## Al2MoTiSi2 in F222, no. 22
DFT (r2SCAN) results
volume per atom: 14.6 Å3/atom

## HoVO4 in I41/amd
r2SCAN+rVV10 results
volume per atom: 13.0 Å3/atom
lab value: volume = 13.30 Å³/atom (diffraction)

## PdAl in P213
DFT (r2SCAN) results
volume per atom: 14.4 Å3/atom

## WTeO6 in P2/c
r2SCAN+U results
D_calc: 6.98 g/cm³
decomposition energy (negative if stable): 12 meV per atom